Computed values

Q: What does MS-PBEl give for MgCd3S2Se2 (space group No. 160)?
A: The atomic volume is 27.0 Å^3/atom.

Task: estimate the DFT-PBEsol result for BeO (beryllia) (space group No. 136) (+1.2% biaxial strain in the (001) plane).
Answer: calculated band gap 6.96 eV
As measured, unstrained BeO (wurtzite, P63mc) has a band gap of 10.6 eV.

Task: estimate the HISS result for Rh6Sm2BC (space group No. 225).
Answer: calculated band gap 0.00 eV

Task: estimate the PET-MAD-S 1.6 (machine-learned potential) result for GaIn3As3Sb (space group No. 6).
Answer: lowest zone-centre optic mode frequency (negative when imaginary) 38.04 cm-1

Q: What does PET-MAD-S 1.6 (machine-learned potential) give for Ta3C2Si (space group P63/mmc)?
A: The atomic volume is 12.7 Å^3/atom.

Task: estimate the SOGGA result for SrTiF6 (space group R-3m).
Answer: atomic volume 12.8 Å^3/atom

Task: estimate the DFT-HSE06 result for SnMgPbSe3 (space group No. 44).
Answer: ΔHf -0.76 eV/atom

Task: estimate the DFT-HSE06 result for Ti4BN3 (space group No. 221).
Answer: DOS near EF (about ±0.2 eV) 0.277 states/eV per atom, isotropic shear modulus μ (Hill approximation) 200.3 GPa, aggregate Young's modulus Y (VRH) 485.3 GPa, elastic tensor component C11 573.4 GPa, elastic tensor component C12 134.1 GPa and elastic tensor component C44 188.3 GPa

Task: estimate the HISS result for Zn4MgSe3Te2 (space group No. 160).
Answer: calculated direct band gap 1.963 eV and directionally averaged hole effective mass (harmonic mean) 0.373 m_e

Task: estimate the DFT-r2SCAN result for LaLuO3 (lanthanum lutetium oxide) (space group No. 194).
Answer: electron effective mass 0.44 m_e

Task: estimate the DFT-HSE06 result for BiTaO4 (bismuth orthotantalate) (space group No. 88).
Answer: ΔHf -2.18 eV/atom

Task: estimate the SCAN result for Pb5SnTe6 (space group C2/m).
Answer: atomic volume 34.0 Å^3/atom